Computed values

Mg4Ag3Au (Im-3m) was studied in WC, where its computed Eg equals 0.00 eV.
K2S(111) (Fm-3m) (thickness t = 8.5 Å) was studied in GGA-PBE, where its computed Eg equals 2.14 eV.
Within HSE06, a sheet of rhombohedral CrCl3 (R-3) (2 layers) is found to have a computed Eg of 3.93 eV. Measurements on CrCl3 (2D monolayer of edge-sharing CrCl6 octahedra, R-3) find a band gap of 2.68 eV (monolayer, film, 4.3 K, scanning tunnelling spectroscopy).
The (11-20) surface of Zn3SSe2 (P3m1) (4.0 Å film) was studied in HSE06@PBE, where its computed Eg equals 3.55 eV.
alpha-GaN(10-10) (thickness t = 8.3 Å) was studied in r2SCAN+rVV10, where its computed Eg equals 1.93 eV. In the lab, bulk GaN (P63mc) shows a band gap of 3.4 eV (bulk).
Hg3STe2(11-20) (P3m1) (thickness t = 6.7 Å) was studied in GGA-PBEsol, where its computed Eg equals 0.73 eV.
Within HSE06@PBE, GaAlO3 (R3c) is found to have a computed Eg of 5.76 eV. In experiments on GaAlO3 (alloy, R-3c), the band gap is 6.45 eV (film, XPS energy-loss onset).
Within GGA-PBEsol, orthorhombic CuSe2(010) (thickness t = 15.6 Å) is found to have a computed Eg of 0.00 eV. When bulk CuSe2 (phase not stated) is measured, the band gap is 0 eV (a metal, no gap).
ZrO2 (P42/nmc) was studied in HSE06@PBE, where its computed Eg equals 6.07 eV. Experimentally, it has a band gap of 5.8 eV (tetragonal).
Within PBE+D3(BJ), a sheet of 6H-CdI2 (P3m1) (3 layers) is found to have a computed Eg of 2.29 eV. As measured, bulk CdI2 (phase not stated) has a band gap of 3.5 eV.
An isolated sheet of LiBiCl4 (C2/m) (2 monolayers) was studied in r2SCAN+rVV10, where its computed Eg equals 3.25 eV.
A sheet of Bi3SbTe6 (Cm) (2 layers) was studied in HSEsol, where its computed Eg equals 0.75 eV.
Within PBEsol+D3(BJ), Zn2C (P42/mnm) is found to have a computed Eg of 0.00 eV.
Within HSE06@PBE, Sr2PbHfO6 (Fm-3m) is found to have a computed Eg of 4.36 eV.
Within rev-vdW-DF2, NiSi2(111) (Fm-3m) (thickness t = 15.6 Å) is found to have a computed Eg of 0.00 eV.
face-centered cubic Au(111) (thickness t = 9.5 Å) was studied in GGA-PBEsol, where its computed Eg equals 0.00 eV. In the lab, bulk Au (Fm-3m) shows a band gap of 0 eV (a metal, no gap).
V2CAs MAX phase was studied in GGA-PBEsol, where its computed Eg equals 0.00 eV. Experiment gives it a band gap of 0 eV (MAX phase, a metal, no gap).
Within PBEsol+D3(BJ), the (110) facet of β-brass (CuZn) (Pm-3m) (thickness t = 10.5 Å) is found to have a computed Eg of 0.00 eV. In the lab, bulk CuZn (Pm-3m) shows a band gap of 0 eV (metallic, no gap).
Within LDA, an isolated sheet of Bi2Te2S (R3m) (2 monolayers) is found to have a computed Eg of 0.48 eV. As measured, bulk Bi2Te2S (R-3m) has a band gap of 0.22 eV (polycrystal, from the Seebeck coefficient against temperature).
rutile-type SiO2(110) (thickness t = 9.0 Å) was studied in HSE06, where its computed Eg equals 5.23 eV. Experimentally, bulk SiO2 (P42/mnm) has an optical gap of 8.75 eV (single crystal, 290 K, optical absorption threshold).
Within GGA-PBEsol, FeNiP4(110) (P2/m) (thickness t = 7.5 Å) (remark: doubtful) is found to have a computed Eg of 0.00 eV.
zinc-blende CuI(110) (thickness t = 10.6 Å) was studied in GGA-PBE, where its computed Eg equals 1.42 eV. Measurements on bulk CuI (sphalerite, F-43m) find a band gap of 2.95 eV (298 K, direct).
Within SCAN, TiO2 (P63/mmc) is found to have a computed Eg of 3.76 eV. When TiO2 (phase not stated) is measured, the band gap is 3.03 eV (300 K).
Within GGA-PBEsol, an isolated sheet of PdPtCl4 is found to have a computed Eg of 1.34 eV.
Within HSE06@PBE, Ga2AlPAs2(010) (Imm2) (thickness t = 18.0 Å) is found to have a computed Eg of 1.57 eV.
Ga3NAs2(11-20) (P3m1) (thickness t = 3.7 Å) was studied in LDA, where its computed Eg equals 2.05 eV.
SnGeSeTe(11-20) (R3m) (thickness t = 6.4 Å) was studied in HSE06, where its computed Eg equals 0.95 eV.
A (10-10) slab of MgIn5 (~10 Å thick ({11-20} of the parent hexagonal lattice)) was studied in LDA, where its computed Eg equals 0.00 eV.
hexagonal diamond Si(11-20) (d_slab = 7.7 Å, hydrogen termination) was studied in PBE0@PBE, where its computed Eg equals 2.99 eV. As measured, bulk Si (4-layer polytype, P63/mmc) has a band gap of 1.2 eV (optical transmission).
Within r²SCAN, Al3Ga2P3As2 (Cm) is found to have a computed Eg of 1.86 eV.
KO3Br(11-20) (R3m) (thickness t = 14.8 Å) was studied in HSE06, where its computed Eg equals 5.47 eV.
Within HSEsol, B20 RuSi(001) (thickness t = 9.4 Å) is found to have a computed Eg of 0.00 eV. Experimentally, bulk RuSi (P213) has a band gap of 0.31 eV (activated resistivity).